| Formula | Space group | System | Functional | Result | experiment |
|---|---|---|---|---|---|
| face-centered cubic Tc | - | - | MACE-MPA-0 (machine-learned potential) | volume 15 Å³ per atom | Tc (P63/mmc): volume = 14.30 Å³/atom (diffraction) |
| SnSi3CGe3 | Amm2 | +1% uniaxial strain along [010] | PW91+SOC | density of states within about 0.2 eV of the Fermi level 0.242 states/eV per atom | - |